Within HSE, a C interstitial defect in 2H-aluminium nitride (net spin 0 μB at charge +4 and 1 μB at charge +3) (remark: one charge is never the lowest (negative U); the same atoms are lower as another defect; an unsure charge correction; such energies were too low in their lab check) is found to have a vertical emission energy for recombination of a conduction band electron with the defect in charge state +4 of 3.13 eV and a vertical photoionization energy for hole emission from charge state +4 of 2.46 eV.

TiO2 in the rutile structure with Al on 1 of the Ti sites and H on 1 of the interstitial sites in 8 formula units (lowest arrangement found, (110) film clamped to the lattice of SnO2, space group P1, the ideal rutile cell's axes a ≤ b) was studied in DFT-LDA (remark: not checked against measurements; undoped rutile TiO2 comes out much too soft; includes local shifts around the defects), where its average polar shift of Ti in the a direction equals 0.058 Å, its average polar displacement of Ti along b equals 0.051 Å and its polar displacement parallel to c averaged over titanium sites equals 0.108 Å.

Ga_Si at the ESF on the (111) plane in SiC (carborundum) (F-43m) (charge -1) was studied in HSE06 on r2SCAN geometries (remark: not checked against measurements), where its dopant segregation energy at the site closest to the fault plane, taken from the side of the polar fault with the lower dopant energy, negative values meaning segregation is favored equals 0.095 eV and its minimum segregation energy over sites near the planar fault, for the side of the polar fault on which the defect has the lower energy, negative if bound to the fault equals -0.025 eV.

Within rev-vdW-DF2 + harmonic transition-state theory, outward diffusion of B at the Pt(111) surface (2.1 B atoms/nm², from its most stable site 2.15 to 4.3 Å deep to that up to 2.15 Å deep) (remark: not checked against measurements) is found to have a log10 k (k in s⁻¹) at 200 °C of -1.3, a log10 k (k in s⁻¹) at 300 °C of 1.2 and a log10 k (k in s⁻¹) at 400 °C of 3.0.

Within HSE, a Mg monovacancy in MgO (magnesium monoxide) (Fm-3m) (charge 0, spin 1, about D4h symmetry, nucleus: O with 5 Mg at 2.01 to 2.06 Å, 3.05 Å from the atom with the most spin, mean of 4 alike) (remark: HSE06, which gave the structure, may spread the hole too far) is found to have an oxygen-17 hyperfine interaction tensor eigenvalue closest to zero of 1.92 MHz, a ¹⁷O A-tensor eigenvalue of intermediate magnitude of -2.83 MHz, a largest-magnitude principal value of the ¹⁷O hyperfine tensor of -6.87 MHz and a core contribution to the ¹⁷O Fermi contact term of 3.61 MHz.

the aqueous cleavage of the Si-O bond of Si(OH)3-OAl(OH)2(H2O) (a cluster model of a silicate of Al) by HF (3 further explicit waters, etchant at 1 mol/L, associative path) was studied in PBE0-D3(BJ)/SMD//B3LYP-D4 (remark: this method missed its lab check; the change with temperature is unreliable; the metal has fewer neighbors than in many solids, so may react far more easily than its film; the metal may hold too few waters; forms with a further bridge, which can be much lower, were left out), where its base-10 logarithm of the per-bond Eyring rate in s⁻¹ at 80 °C and an etchant concentration of 1 mol L⁻¹ equals 3.0.

An O atom (bonded to 1 In, 1 Ga and 2 Zn; 3.57 Å from the defect) at an O vacancy (charge 0; the missing O was bonded to 2 In and 2 Zn; nearest metals Zn at 1.7 Å, In at 1.8 Å, In at 2.0 Å, Zn at 2.4 Å and Zn at 3.1 Å) in amorphous mixed oxide of indium, gallium and zinc in the atomic proportions 5:1:6 was studied in r²SCAN (remark: not checked against measurements; a learned potential made the glass; with the core hole its sign may differ), where its initial-state O 1s binding energy relative to the average for oxygen in the defect-free film equals 0.14 eV and its initial-state ΔBE(O 1s) vs. the same atom without the defect equals 0.00 eV.

Within PBE0-D3(BJ)//ωB97X-D3(BJ), the gas-phase dissociative electron attachment e⁻ + CuF2 → CuF⁻ + F (remark: not checked against measurements) is found to have a thermochemical reaction threshold ΔE(0 K) of 2.48 eV.

Within rev-vdW-DF2//r2SCAN+rVV10, the reaction Zr(NMe2)4 → C8H23N4Zr* + H* (by C-H scission; Zr(NMe2)4 = tetrakis(dimethylamido)zirconium) at a full inhibitor layer of (dimethylamino)trimethylsilane (bound by SiMe3(NMe2) → SiC5H14N* + ½ H2; 2.0 per nm²), less one molecule per cell, on bare W(110) surface (1.48 nm² cell) (remark: not checked against measurements; other bonds change too) is found to have a transition-state level, with the zero of energy at the separated reactants of -1.31 eV, an activation barrier relative to the adsorbed state of 0.49 eV, a ΔE‡ shift of the TS level by the inhibitor (inhibited − uninhibited, best site on each) of 1.89 eV and a reaction energy from the separated reactants to the adsorbed products of -2.50 eV.

the aqueous cleavage of the Ge-H bond of Ge(SiH3)2(OH)-H (a cluster model of SiGe) by HF2⁻ (3 further explicit waters, etchant at 1 mol/L, direct path with no adduct) was studied in ωB97M-V/SMD//B3LYP-D4 (remark: this method missed its lab check; ωB97M-V's barriers for Ge and SiGe are far above those from measured etch rates), where its gas-phase electronic component of the free-energy barrier at 25 °C equals -0.5 kJ/mol, its solvation contribution to the Gibbs free energy of activation (implicit solvent, 25 °C) equals 57.8 kJ/mol, its zero-point component ΔE_ZPE of the Gibbs activation energy at 25 °C equals -0.1 kJ/mol, its thermal enthalpy term ΔH‡_therm of the Gibbs energy of activation at 25 °C equals 1.2 kJ/mol and its entropic component of the activation free energy (−TΔS, 25 °C) equals 50.9 kJ/mol.

Al-Ta co-doped m-HfO2 (P21/c), 6.25 cat% Al and 6.25 cat% Ta (stress-free, one quasi-random Hf28Al2Ta2O64 cell) was studied in DFT-LDA (remark: not checked against measurements), where its shortest cell edge in the pseudocubic setting equals 5.023 Å, its bpc (apc ≤ bpc ≤ cpc) equals 5.091 Å and its largest pseudocubic lattice parameter equals 5.214 Å.

Within r²SCAN, CaAg2 (Imma) (axes a < b < c) is found to have a lattice constant a of 4.684 Å, a b-axis length of 7.270 Å and a lattice parameter c of 8.118 Å. As measured, it has a = 4.68, b = 7.26, c = 8.14 Å (diffraction, on the paper's own axes).

Ca-doped wurtzite ZnO with Ca on 8.33% of cation sites ((0001) film at -3% biaxial strain, one quasi-random Zn44Ca4O48 cell, single domain) was studied in r2SCAN+rVV10 (remark: this method missed its lab check), where its piezoelectric charge constant d33,f of a clamped film, perpendicular to the film plane equals 4.02 pm/V.

Within ωB97M-V//ωB97X-D3(BJ), gaseous AlF(NH2) (name: amidofluoroaluminium) is found to have a cation energy change on optimisation from the neutral molecule's geometry of -0.96 eV and a negative-ion energy change on relaxing from the neutral's geometry of -0.26 eV.

the reaction SiHCl* → SiH* + Cl* on Ir(111) was studied in RPBE//rev-vdW-DF2 (remark: not checked against measurements), where its energy of reaction with all species adsorbed separately equals -0.06 eV.

a shorted capacitor of tetragonal (P4mm) BaTiO3 (001) between SrO-ended SrRuO3(001) electrodes (17 cation planes thick, ending in TiO2, cubic perovskite SrRuO3 strained to fit the film, abrupt single-domain model, with Al in place of all the outermost cations at its top interface, polarized toward the top interface) was studied in TASK on r2SCAN+rVV10 geometries (remark: the same calculation in HSE06 missed its lab check; sensitive to spin), where its electron injection barrier at the electrode from which the polarization points away equals 1.57 eV, its φBn at the interface where P points from the film into the electrode equals 1.66 eV, its Schottky barrier for holes ΦBp (P away from the contact) equals 1.05 eV and its φBp at the interface where P points from the film into the electrode equals 0.96 eV.